Simulation summary

HSE06@PBE gives BN [#216] a calculated minimum direct band gap of 10.55 eV. In experiments on BN (hexagonal (h-BN), P63/mmc), the smallest direct gap is 6.4 eV (film, 300 K, photocurrent spectroscopy).
HSE06@PBE gives a (110)-oriented surface of B3 ZnO (film thickness 8.1 Å) a calculated minimum direct band gap of 2.895 eV. Experimentally, bulk ZnO (zinc blende, F-43m) has a band gap of 3.27 eV.
r²SCAN gives In₃GaAlP₅ [#160] a calculated minimum direct band gap of 1.201 eV.
PBE+D3(BJ) gives a nanosheet of LiBiCl₄ [#12] (number of layers: 1) a calculated minimum direct band gap of 3.198 eV.
PBE gives a (112̄0)-oriented surface of ZnSiN₂ [#160] (film thickness 4.6 Å) a calculated minimum direct band gap of 1.432 eV.
PBEsol predicts that a (001)-oriented surface of NaO₃Cl [#11] (film thickness 12.4 Å) has a calculated minimum direct band gap of 5.026 eV.
HSE06@PBE predicts that a (010)-oriented surface of GeSi₂N₄ [#11] (film thickness 6.0 Å) has a calculated minimum direct band gap of 2.958 eV.
LDA predicts that a (110)-oriented surface of RbAuO [#139] (film thickness 7.0 Å) has a calculated minimum direct band gap of 1.722 eV.
LDA gives a nanosheet of W₂S₃Se [#8] (number of layers: 1) a calculated minimum direct band gap of 1.776 eV.
PBE predicts that a (101̄0)-oriented surface of 2H-SiC (H-capped slab of thickness 5.4 Å) has a calculated minimum direct band gap of 3.484 eV. When bulk SiC (cubic, F-43m) is measured, the smallest direct gap is 6.0 eV (300 K).
PBE gives layered hexagonal AlN [P63/mmc] a calculated minimum direct band gap of 3.222 eV. In the lab, AlN (F-43m) shows a smallest direct gap of 5.93 eV (film, spectroscopic ellipsometry).
PBEsol+D3(BJ) predicts that the (10-10) surface of PbCa2F6 [P-3m1] (13.7 Å film) has a calculated minimum direct band gap of 4.890 eV.
WC predicts that a (001)-oriented surface of scheelite-type ZrGeO₄ (film thickness 10.5 Å) has a calculated minimum direct band gap of 3.775 eV.
GLLB-SC gives a nanosheet of WMo₂S₆ [#8] (number of layers: 1) a calculated minimum direct band gap of 2.437 eV.
HSE06 predicts that a nanosheet of Sn₂S₃Se [#8] (number of layers: 2) has a calculated minimum direct band gap of 1.766 eV.
PBE gives the (11-20) surface of α-GeTe [R3m] (22.9 Å film) a calculated minimum direct band gap of 0.377 eV.
LAK gives a (100)-oriented surface of Ga₂AlAs₃ [#119] (film thickness 10.2 Å) a calculated minimum direct band gap of 1.724 eV.
r2SCAN+D3(BJ) predicts that SbBiSeTe₂ [#160] has a calculated minimum direct band gap of 0.184 eV.
HSE06 gives a sheet of Ga3P3H2 [R3m] (2 layers) a calculated minimum direct band gap of 1.346 eV.
HSE06 gives a (100) surface slab of KMgBi (~7 Å thick, indexed on the ordered crystal's axes) a calculated minimum direct band gap of 0.833 eV.
r²SCAN predicts that vacancy-ordered double perovskite Cs₂TeI₆ has a calculated minimum direct band gap of 1.894 eV.
PBEsol predicts that marcasite-type RuP2 [Pnnm] has a calculated minimum direct band gap of 0.971 eV.
HSE06@PBE predicts that a nanosheet of WSSe [#160] (number of layers: 3) has a calculated minimum direct band gap of 1.242 eV. In experiments on WSSe (alloy, P63/mmc), the optical gap is 1.77 eV (1 layer, micro-photoluminescence peak).
HSE06@PBE gives BeZn2S2Te [Imm2] a calculated minimum direct band gap of 2.333 eV.
PBEsol predicts that the (11-20) surface of α-LiGaO2 [R-3m] (7.3 Å film) has a calculated minimum direct band gap of 2.514 eV. Experimentally, bulk LiGaO2 (Pna21) has a band gap of 5.2 eV.
r2SCAN+rVV10 gives Hf4Se3S5 [Cm] a calculated minimum direct band gap of 1.072 eV.
PW91 gives rock-salt SrS [Fm-3m] a calculated minimum direct band gap of 2.896 eV. Experiment gives it a smallest direct gap of 4.83 eV (NaCl structure, 2 K, at X).
r2SCAN+rVV10 gives a (112̄0)-oriented surface of SnGe₂SSe₂ [#156] (film thickness 7.9 Å) a calculated minimum direct band gap of 1.045 eV.
PBE0@PBE gives a (010)-oriented surface of GeSiO₄ [#7] (film thickness 14.1 Å) a calculated minimum direct band gap of 5.675 eV.
PBEsol predicts that the (11-20) surface of In2GaAs2Sb [P3m1] (6.5 Å film) has a calculated minimum direct band gap of 0.534 eV.
PBE predicts that CdHgBeTe₃ [#156] has a calculated minimum direct band gap of 0.341 eV.
PBE+D3(BJ) gives a nanosheet of ZrPI [#156] (number of layers: 1) a calculated minimum direct band gap of 1.886 eV.